Calculated properties

GGA-PBEsol gives BaPt5 in P6/mmm (+1% biaxial strain in the (11-20) plane, other dimensions held) a ⟨dNN⟩ of 2.782 Å, a smallest first-neighbour distance of barium of 3.203 Å and a d_max from Ba to its first coordination shell of 3.532 Å.
HSE06@PBE gives In2GaAlN4 in Pm (+1% uniaxial strain along [010]) a calculated band-gap energy of 1.7 eV.
GGA-PBEsol predicts that C3 Cr1 Nb1 Ta1 in No. 38 (alternating spin-up and spin-down (100) planes) has a mass density of 9.685 g/cm³ and a ⟨dNN⟩ of 2.122 Å.
GGA-PBEsol predicts that Fe1 Li2 O3 in No. 36 (biaxial ε∥ = +2%, (100) plane) has a highest spin moment of any atom of 2.689 μB, a strain energy per atom of 3.659 meV atom⁻¹ and a mean in-plane stress σ∥ (positive = tensile) of 3.125 GPa.
GGA-PBEsol gives Hg1 Na4 Sb2 in No. 166 (remark: doubtful) a static dielectric constant of 11.
r²SCAN gives Si1 Sn1 in No. 156 (biaxial ε∥ = +1.5%, (0001) plane) a calculated band-gap energy of 0.0 eV.
GGA-PBE predicts that PbCd2F6 in I4/mmm (+1.5% biaxial strain in the (001) plane) has a strain energy per atom of 2.579 meV atom⁻¹ and a mean in-plane stress σ∥ (positive = tensile) of 2.129 GPa.
PET-OMAD-S (machine-learned potential) gives a free-standing 2D crystal of Hf1 Se1 Te1 (+1.2% in-plane biaxial strain) a frequency of the lowest Γ-point optical mode (negative values denote imaginary frequencies) of 86.90 cm⁻¹.
GGA-PBEsol predicts that Cd4 Hg1 S5 in No. 44 (biaxial ε∥ = +1%, (001) plane) has a frequency of the lowest Γ-point optical mode (negative values denote imaginary frequencies) of 29.43 cm⁻¹.
PET-OMat-S (machine-learned potential) predicts that C1 Hf1 Si1 Ta1 in No. 160 (remark: without LO-TO splitting) has a highest-frequency Γ mode without LO–TO splitting of 627 cm⁻¹.
SevenNet-0 (machine-learned potential) gives B6 Mo5 in No. 65 a Hill-averaged shear modulus GH of 52.83 GPa, a Young's modulus (Voigt–Reuss–Hill average) of 148.5 GPa, a Poisson's ratio (Voigt–Reuss–Hill average) of 0.405, a polycrystalline longitudinal elastic wave velocity vl of 6.379 km/s, a transverse elastic wave velocity in the polycrystal of 2.547 km/s and a Debye temperature ΘD from the average sound velocity of 397.4 K.
LDA predicts that P1 Zr1 in No. 194 (cell parameters taken from ZrAs) has a calculated band-gap energy of 0.0 eV.
GGA-PBE predicts that Br2 Cs1 Rb1 in No. 164 has a calculated minimum direct energy gap of 4.184 eV.
GGA-PBE predicts that N2 Ru1 Zr1 in No. 164 has a V/N of 11 Å3/atom.
PET-MAD-S 1.6 (machine-learned potential) predicts that N2 Sc1 Y1 in No. 123 has a Hill-averaged shear modulus GH of 135.8 GPa, a Young's modulus (Voigt–Reuss–Hill average) of 318.2 GPa, a C11 of 338.7 GPa, a C12 of 75.00 GPa, a C13 of 70.04 GPa and a C33 of 346.9 GPa.
GLLB-SC gives CaCdAsI in Pmm2 (at 1 GPa) an electron effective mass m* of 0.23 m0.
PET-MAD-S 1.6 (machine-learned potential) gives N3 Nb1 Ta5 in No. 8 (+2% equibiaxial strain in (001), other strain components zero) a strain energy per atom of 16.57 meV atom⁻¹ and a mean in-plane stress σ∥ (positive = tensile) of 9.545 GPa.
GGA-PBE predicts that Lu1 Mn4 Tb1 in No. 216 (remark: doubtful) has a total magnetic moment per atom of 1.5 Bohr magnetons per atom.
PBE+U predicts that Ag2 Cr1 Li1 O3 in No. 136 has a V/N of 14 Å3/atom.
LDA+U predicts that Co1 K1 O2 in No. 67 (biaxial ε∥ = +2%, (110) plane) has a total magnetic moment per atom of 0.0 Bohr magnetons per atom.
rVV10 gives Ba1 Er1 I2 P1 in No. 187 (under 6 GPa) a V/N of 36 Å3/atom.
Experimentally, O2 Sn1 (cassiterite, P42/mnm) has a formation enthalpy of -581 kJ/mol (298 K). revPBE gives O2 Sn1 in No. 137 a ΔHf of -1.3 eV atom⁻¹.
vdW-DF-cx predicts that MgSnO3 in R3m has a harmonic mean of the directional hole effective masses of 1.481 m0.
In experiments on unstrained SrTe (rock-salt, Fm-3m), the density is 4.83 g/cm³. GGA-PBEsol gives NaCl-type SrTe (biaxial ε∥ = -1.6%, (001) plane) a mass density of 5.097 g/cm³, a ⟨dNN⟩ of 3.251 Å, a smallest first-neighbour distance of tellurium of 3.251 Å, a d_max from Te to its first coordination shell of 3.317 Å and a strain component in the direction normal to (001) of 0.400 %.
LDA gives Al1 Ga1 In2 S6 in No. 146 (remark: doubtful: it includes the strain energy of another functional's geometry) a ΔHf of -0.8 eV atom⁻¹.
GGA-PBE predicts that Ge1 Si5 in No. 51 (under 4.5 GPa) has a frequency of the lowest Γ-point optical mode (negative values denote imaginary frequencies) of 79.94 cm⁻¹.
MACE-MPA-0 (machine-learned potential) gives As3 Ga1 In4 P2 in No. 44 (+3% equibiaxial strain in (100), other strain components zero) a strain energy per atom of 20.03 meV atom⁻¹ and a mean in-plane stress σ∥ (positive = tensile) of 3.663 GPa.
GGA-PBE predicts that a free-standing 2D crystal of As4 Br3 P3 (remark: doubtful) has a conduction band minimum below the vacuum level of 4.5 eV.
GGA-PBEsol predicts that Hf1 O6 Pb2 Ti1 in No. 25 (+1% uniaxial strain parallel to [010]) has a V/N of 13 Å3/atom.
As measured, ZrN (Fm-3m) has a shear modulus of 153 GPa (rock salt, average shear modulus), a Young's modulus of 510 GPa (fcc), a C11 of 471 GPa (295 K, neutron scattering) and a C12 of 88 GPa (rock salt). LAK predicts that rock-salt ZrN in Fm-3m has a near-Fermi-level density of states (DOS, window half-width ≈ 0.2 eV) of 0.334 states/eV per atom, an average Fermi velocity of 10.25 10⁵ m/s, a Hill-averaged shear modulus GH of 148.4 GPa, a Young's modulus (Voigt–Reuss–Hill average) of 371.9 GPa, a C11 of 524.2 GPa and a C12 of 113.8 GPa.
In experiments on GaP (F-43m), the highest zone-centre phonon is 367 cm⁻¹ (zinc blende, Raman spectroscopy). GGA-PBEsol gives zincblende GaP (remark: without LO-TO splitting) a highest-frequency Γ mode without LO–TO splitting of 357 cm⁻¹.
GGA-PBE gives Ga1 In1 Li2 O4 in No. 187 a V/N of 13 Å3/atom.